The V_S⁰ defect (next to 4 Cd and 2 Mg) in Cd2Mg2S3Se in Cmmm (32-atom simulation cell) was studied in HSE06, where its computed widest gap in the density of states around E_F equals 1.076 eV and its computed energy gap between occupied and unoccupied states equals 1.076 eV.
Hg2Cd3Se2S3 in Imm2 was studied in HSE06, where its average bond length from S to its 4 closest atoms equals 2.567 angstrom.
TaLaN2O in Fmmm was studied in r2SCAN, where its strong-absorption onset (α = 10 μm⁻¹) equals 1.805 eV, its 589 nm reflectivity equals 31.15 %, its RI at 589 nm equals 3.359, its k (589 nm) equals 0.718, its RI at 193 nm equals 2.231 and its k (193 nm) equals 1.082.
FeY2C2 (010) in C2/m (10.0 Å thin film) was studied in PBEsol, where its work function Φ equals 3.45 eV.
SrAs2S4 in P1 was studied in rSCAN, where its ΔE_f equals -0.79 eV per atom.
WTa2C3 in I4/mmm was studied in r2SCAN, where its mean atomic volume equals 10.9 A^3/atom.
Within PBEsol, the (001) surface of AgIn4 in I4/m (4.9 Å film) is found to have a surface energy σ of 0.48 J m-2.
Within r2SCAN, a neutral Cu vacancy (site 1 of 2) in CaMg6Cu6 in C2/m (26-atom cell) is found to have a mean radial shift ⟨Δr⟩ of the defect's first neighbours (negative if inward) of -0.011 angstrom and a maximum host-atom displacement of 0.327 angstrom.
Within HSE06, the V_Sb⁰ defect in Cd2KCsSb2 in P-3m1 (24-atom simulation cell, with respect to the elemental phases) (remark: doubtful: it includes the strain energy of another functional's geometry) is found to have an energy of formation of 2.46 eV.
Within r2SCAN, Pt3SeTe5 (10-10) in P31m (18.1 Å thin film) is found to have a work function Φ of 4.92 eV.
Within HSEsol+SOC, the Ti_Ge defect (site 2 of 2) in 4H-Ge in P63/mmc (1 in every 32 substituted) is found to have a computed widest gap in the density of states around E_F of 0.574 eV and a computed energy gap between occupied and unoccupied states of 0.574 eV.
Within BEEF-vdW, AlZr3N (110) in Cmcm (12.8 Å thin film) is found to have a work function Φ of 3.49 eV.
Within PET-OMAD-S (machine-learned potential), Pd3Te2 in Cmcm is found to have a ΔE_f of -0.32 eV per atom.
AlPdMg2 in P63/mmc was studied in rev-vdW-DF2, where its computed energy band gap equals 0.00 eV.
As substituting for S (site 3 of 3) in Y3MnAlS7 in P63 (1 in 14) was studied in N12 (remark: not the ground state; doubtful: the moment doesn't fit the electron count, so bands are partly filled on this k-mesh), where its total magnetic moment per cell equals 8.502 μ_B and its largest single-site spin moment (m_max) equals 3.677 μ_B.
The V_Hf⁰ defect in a sheet of TiHf2Te6 (27-atom simulation cell) was studied in BLYP (remark: doubtful), where its density of states N(E) averaged over approximately E_F ± 0.4 eV equals 0.471 states/eV per atom.
Within r2SCAN, LaYIr2P2O2 in P4mm is found to have a density of states N(E) averaged over approximately E_F ± 0.4 eV of 0.315 states/eV per atom.
A sheet of Ge8S3Se3Te2 in Cm (1L) was studied in MS1 (remark: doubtful), where its E_vac − E_VBM equals 4.69 eV.
Within HSE06, MnAuCs2Br6 (100) in I4/mmm (11.6 Å thin film) is found to have an E_vac − E_VBM of 7.04 eV.
Within PBEsol, the Ag_Pd defect (6-fold site) in AlPdLu in P31m (1 in every 9 substituted) is found to have a density of states N(E) averaged over approximately E_F ± 0.4 eV of 0.591 states/eV per atom.
Ag3NaRa2Si2S8 in P2 was studied in PET-MAD-S 1.6 (machine-learned potential), where its θ_D from the mean sound velocity equals 207.2 K.
AgCl (11-20) in R3m (6.3 Å thin film) was studied in HISS, where its E_vac − E_VBM equals 7.94 eV. Experimentally, AgCl (Fm-3m) has an ionisation energy of 7.55 eV (UPS).
Within HSE06, Pb2Cd2RbCs3 in Pm is found to have a mean atomic volume of 47.9 A^3/atom.
Within r2SCAN, Ni4Pt5 (001) in C2/m (15.1 Å thin film) is found to have a computed energy band gap of 0.00 eV.
Within PBEsol, CuYS2 in P3m1 is found to have a θ_D from the mean sound velocity of 352.5 K.
Within LDA, the Sr_K defect in RuScK2O6 in Fm-3m (1 in every 8 substituted) is found to have a density of states N(E) averaged over approximately E_F ± 0.4 eV of 0.408 states/eV per atom.
Within PBEsol, AuK5Cl4 (110) in C2/m (12.6 Å thin film) is found to have a surface energy σ of 0.31 J m-2.
Fe2ThGe2 (101) in I4/mmm (11.3 Å thin film) was studied in HSE06 (remark: doubtful: it includes the strain energy of another functional's geometry), where its surface energy σ equals -0.67 J m-2.
A (111) film of Hf2Co6B (about 9 Å thick (on the ordered crystal's own axes), with Ir for the outermost Co) was studied in PBEsol, where its average nearest-neighbor distance equals 2.125 angstrom, its z_max − z_min of the atomic positions equals 6.800 angstrom and its first-neighbor distance from a substitutional site to the film's host atoms equals 2.055 angstrom.
Within PBEsol, CuRhCa3 (100) in Pmmn (12.6 Å thin film) is found to have a work function Φ of 3.04 eV.
Mo3WTaS10 in Cm was studied in HSE06+D3(BJ) (remark: doubtful: it includes the strain energy of another functional's geometry), where its ΔE_f equals -1.09 eV per atom.
The Sc_Al defect in chalcopyrite AlAgS2 in I-42d (6.25% Sc doping) was studied in HSE06, where its computed widest gap in the density of states around E_F equals 3.122 eV and its computed energy gap between occupied and unoccupied states equals 3.122 eV. As measured, undoped AlAgS2 (I-42d) has a band gap of 3.19 eV (single crystal, 300 K, thermoreflectance).